First-principles data

* Ru2TaSn (Fm-3m): DFT-PBE calculated band gap 0.0 eV
* ScNbSe3 (R-3): SCAN (remark: doubtful) density of states within about 0.2 eV of the Fermi level 0.530 states/eV per atom
* CuH4CoO4 (P-1): rVV10 lattice constant a 3.302 Å, lattice constant b 4.613 Å, lattice constant c 5.499 Å, density 3.816 g/cm³, mean distance to the nearest neighbour 1.188 Å, shortest distance from Cu to its first shell of neighbours 1.996 Å
* SnMoSe4 (P-3m1): rev-vdW-DF2 density 6.355 g/cm³, mean distance to the nearest neighbour 2.644 Å, lattice constant a 3.633 Å, lattice constant c 12.13 Å, mean distance from the Se site to its 3 nearest neighbours 2.644 Å
* Al2O3 (R-3), biaxially strained by -0.8% in the (0001) plane: rigid-ion Morse (force field) volume 9 Å³/atom; vs observed: unstrained Al2O3 (R-3c): volume = 8.48 Å³/atom (diffraction)
* ε-LiV2O5: r²SCAN+rVV10 largest spin moment on one atom 0.389 μB
* RbCdF3 (Pm-3m), biaxially strained by -1.5% in the (110) plane: DFT (r2SCAN) (remark: doubtful) hole mass (harmonic mean over directions) 1.014 m_e
* BaMg2P2 (P-3m1): DFT-PBE calculated band gap 1.2 eV
* bcc Mo: DFT-PBEsol density 10.36 g/cm³, mean distance to the nearest neighbour 2.714 Å, lattice constant a 3.134 Å, mean distance from the Mo site to its 8 nearest neighbours 2.714 Å; vs observed: density = 10.28 g/cm³, a = 3.146 Å (X-ray powder camera)
* CaTiO3 (P4mm): hybrid DFT (HSE06) calculated band gap 3.8 eV; vs observed: CaTiO3 (orthorhombic perovskite, Pnma): band gap = 3.5 eV
* 4H-SiC, relaxed from P63mc: DFT-PBE (remark: doubtful: it includes the strain energy of another functional's geometry) energy of formation -0.2 eV/atom; vs observed: formation enthalpy = -66.6 kJ/mol (4H)
* Sc2InGaO6 (P-3m1), -1.5% strain applied along the [11-20] axis: PET-MAD-S 1.6 (machine-learned potential) volume 12 Å³/atom
* IrNiGeSi (Pm): DFT-PBEsol volume 14 Å³/atom
* Ba2PbSnH8 (P4mm): PBE+D3(BJ) energy of formation -0.2 eV/atom
* Nb2O3Se (P3m1), biaxially strained by -1.5% in the (0001) plane: PBE+D3(BJ) strain normal to the (0001) plane 0.616 %
* half-Heusler HfNiSi, biaxially strained by -1.5% in the (001) plane: hybrid DFT (HSE06) calculated band gap 0.8 eV
* γ-AlH3, +2% strain applied along the [100] axis: RPBE calculated band gap 3.2 eV; vs observed: unstrained AlH3 (R-3c): optical gap = 3.72 eV (powder, UV-vis diffuse reflectance absorption edge)
* GaAlAs2 (Pmn21): DFT-PBEsol volume 23 Å³/atom
* rock-salt ZrN: DFT-PBEsol density of states at the Fermi level 0.327 states/eV per atom, mean Fermi velocity 10.43 10⁵ m/s
* ZrVN2 (P4/mmm): HSEsol (remark: doubtful) largest spin moment on one atom 1.859 μB
* Al3PAsSb (Imm2): DFT-PBEsol lowest optical phonon at the zone centre (negative if imaginary) 68.67 cm⁻¹
* Fe3Mn5Pt8 (Amm2): PET-OMat-S (machine-learned potential) (remark: not the ground state) volume 15 Å³/atom
* Ni2WSb (Fm-3m): AM05 net moment 0.0 μB/atom
* wurtzite CuI, +3% strain applied along the [0001] axis: DFT-PBE energy relative to the unstrained cell 4.491 meV/atom, uniaxial stress, positive in tension 1.762 GPa